Computed values

According to r2SCAN, alpha-V2O5 (-1.5% isotropic strain within the (100) plane) has a cell volume per atom of 12.3 Å³/atom. Experiment gives unstrained V2O5 (Pmmn) a volume of 12.65 Å³/atom (diffraction).